Q: What does r2SCAN give for CrNi2Ga2 (space group P4/nmm)?
A: The net spin moment is 0.02 μB per atom.

Q: What does r2SCAN give for Na15SrIn4O9F11 (space group Pm, monoclinic)?
A: The E_f is -2.52 eV per atom.

Q: What does r2SCAN give for the (111) surface of Sc3AlO (space group Pm-3m)?
A: The workfunction is 4.04 eV.

Q: What does r2SCAN give for Co4GeSi (space group Pmn2_1, orthorhombic)?
A: The bulk elastic modulus is 218 GPa.

Q: What does r2SCAN give for tau-MnAl (space group P4/mmm)?
A: The density is 4.90 g/cc, the decomposition energy ΔEd (compound minus competing phases) is -66 meV/atom, the cohesive energy is 3.74 eV per atom and the DOS at EF is 0.36 per eV per atom.
As measured, MnAl (τ (L1_0), P4/mmm) has a density of 5.2 g/cm³.

Task: estimate the r2SCAN result for TiRu3B2 (space group P21/m).
Answer: E_f -0.46 eV per atom

Task: estimate the PBEsol+DMFT at 600 K with a fixed double counting, paramagnetic result for La2CoSb4 (space group P-4m2, tetragonal) (double counting: fixed, kelvin: 600).
Answer: DMFT-calculated electronic gap of the paramagnet 0.0 eV, correlation-induced mass enhancement calculated with DMFT 1.70, Sommerfeld coefficient γ per formula unit from DMFT 28.6 mJ/(mol K²), largest long-lived local moment along one axis in paramagnetic DMFT 0.70 μB and highest DMFT-calculated instantaneous local moment along the quantization axis 1.55 μB

Task: estimate the r2SCAN+U result for Y2Ni2O5 (space group Pnma, orthorhombic).
Answer: E_f -2.64 eV per atom

Task: estimate the r2SCAN+U result for CoFe4In3O12 (space group P6_3/mmc, hexagonal) (remark: the magnetic order is undecided).
Answer: net spin moment 0.00 μB per atom

Q: What does r2SCAN+U give for lithium nickel oxide (space group C2/m, monoclinic)?
A: The E_f is -1.48 eV per atom.
In the lab, LiNiO2 (R-3m) shows a formation enthalpy of -593.2 kJ/mol (powder, 298 K, high-temperature oxide melt drop solution calorimetry).

Task: estimate the r2SCAN+U result for InVO3 (space group Pcca, orthorhombic) (remark: the magnetic order is undecided).
Answer: maximum atomic magnetic moment μ_max 1.58 μB, saturation magnetisation μ_0M_s 0.40 T and energy of the lowest non-ferromagnetic order relative to the ferromagnetic state 0.0 meV per magnetic atom

Q: What does r2SCAN+U give for InMoO3 (space group R3c, rhombohedral) (remark: the magnetic order is undecided)?
A: The net spin moment is 0.60 μB per atom.